{"compound": "Li6PO5Br", "space_group": "F-43m", "method": "r2SCAN+D4", "total (electronic + ionic) dielectric constant": 9.1}
{"compound": "δ′-Ti2N", "system": "(001) biaxial strain, ε = -1%", "method": "GFN1-xTB (tight binding)", "minimum optical phonon frequency ω_min at the Γ point (imaginary modes negative) [cm-1]": 196.0}
{"compound": "Ti2Nb2Ru", "space_group": "R-3m", "method": "WC", "volume per atom [A^3/atom]": 16.1}
{"compound": "HgAl2", "space_group": "Fm-3m", "method": "r2SCAN", "E_f [eV per atom]": 0.13}
{"compound": "WMoIrNi", "space_group": "Pmmm", "method": "r2SCAN", "volume per atom [A^3/atom]": 14.0}
{"compound": "Ir2CuAl", "space_group": "Fm-3m", "method": "MACE-MPA-0 (machine-learned potential)", "K_0 [GPa]": 239}
{"compound": "BaSrW2O8", "space_group": "I-4", "method": "HSE06", "E_f [eV per atom]": -2.69}
{"compound": "Ta2CSi", "space_group": "Pmn2_1", "method": "HSEsol+SOC", "volume per atom [A^3/atom]": 13.7}
{"compound": "SnGe12Si3", "space_group": "P3m1", "system": "(0001) biaxial strain, ε = +3%", "method": "HISS", "volume per atom [A^3/atom]": 23.8}
{"compound": "NaLi2MoF6", "space_group": "R-3", "system": "+3% strain along [0001], no Poisson relaxation", "method": "LC-ωPBE", "largest single-site spin moment (m_max) [μB]": 2.046, "strain energy [meV per atom]": 3.579, "longitudinal stress in uniaxial tension (+) or compression (−) [GPa]": 3.030}
{"compound": "Mg2Cd5Te7", "space_group": "R3m", "method": "HSE06", "volume per atom [A^3/atom]": 34.9}
{"compound": "Gd2Co2Si3Ge3", "space_group": "C2", "method": "MACE-MPA-0 (machine-learned potential)", "G_VRH [GPa]": 62.88, "Young's modulus (Voigt–Reuss–Hill average) [GPa]": 161.6, "maximum zone-centre phonon frequency ω_max of the modelled cell [cm-1]": 383.1, "mixing energy relative to GdCoSi3 and GdCoGe3 in the I4mm structure [meV per atom]": 21.24, "Poisson's ratio (Hill)": 0.285, "longitudinal acoustic velocity (polycrystalline average) [km s⁻¹]": 5.389}
{"compound": "LaAuSi", "space_group": "P63mc", "method": "HSE06", "E_f [eV per atom]": -0.92}
{"compound": "RbYS2", "space_group": "R3m", "measured": "RbYS2 (R-3m): volume = 26.95 Å³/atom (302 K, diffraction)", "method": "OFR2", "volume per atom [A^3/atom]": 26.6}
{"compound": "Mo2W3C5", "space_group": "Amm2", "method": "r2SCAN", "intrinsic resistivity at 300 K [micro-ohm cm]": 11.3}
{"compound": "ScTaGa", "space_group": "P4/nmm", "method": "r2SCAN", "a [Å]": 3.931, "c lattice constant [Å]": 7.514, "density [g/cm³]": 8.456, "average nearest-neighbor distance [Å]": 2.807, "avg. distance from Sc to its 9 NNs [Å]": 3.022}